compound  symmetry  case  experimental value  functional  remark  result
trigonal In4YSb3N8  P3m1, trigonal  -  -  hybrid DFT (HSE06)  -  calculated band gap 0.00 eV
Li2Cr3SbO8  R-3m  -  -  PBE+U  -  cell volume per atom 11.1 A^3/atom
tetragonal NiAuPb4  I422, tetragonal  -  -  MACE-MPA-0 (machine-learned potential)  -  Voigt–Reuss–Hill shear modulus 14.02 GPa; Young's modulus (Voigt–Reuss–Hill average) 38.96 GPa; second-order elastic constant C11 79.60 GPa; second-order elastic constant C12 50.80 GPa; second-order elastic constant C13 47.77 GPa; second-order elastic constant C33 79.15 GPa
vacancy-ordered double perovskite Cs2SnCl6  Fm-3m, cubic  +1.6% uniaxial strain along [001]  -  DFT (LDA)  -  average electron effective mass 0.43 m_e
BN  P63/mmc  -  BN (hexagonal layered, P63/mmc): smallest direct gap = 6.36 eV (film, 300 K, photocurrent excitation spectroscopy)  GW (G₀W₀@PBE)  -  calculated lowest direct band-gap energy E_dir 5.296 eV
rhombohedral ScAlAs2  R3m, rhombohedral  -  -  PET-OMat-S (machine-learned potential)  -  bulk elastic modulus 57 GPa
monoclinic SrBiMnO4  C2, monoclinic  -  -  PBE+U  -  cell volume per atom 15.0 A^3/atom
Zr2TaNbN4  Pmm2  -  -  rVV10  -  mean density of states in a window of roughly ±0.2 eV centred on EF 0.344 states/eV per atom
BaSrCd4Si4  Cm  +3% biaxial strain in the (001) plane  -  DFT-PBEsol  -  cell volume per atom 23.6 A^3/atom
CoNiCu  I4mm  -  -  PET-OMat-S (machine-learned potential)  -  second-order elastic constant C44 111.6 GPa; Poisson's ratio (Hill) 0.307; polycrystalline longitudinal sound velocity 5.558 km s⁻¹; transverse wave speed cT in a polycrystalline solid 2.932 km s⁻¹; Debye temperature (elastic) 436.9 K
orthorhombic GeSi2C2Sn  Imm2, orthorhombic  -  -  PET-OMAD-S (machine-learned potential)  -  formation energy from the elements 0.31 eV/atom
orthorhombic Ca3CdO4  Cmmm, orthorhombic  -1.5% uniaxial strain along [100], other dimensions held  -  PET-OMAD-S (machine-learned potential)  without LO-TO splitting  highest Γ-point phonon frequency 466 cm-1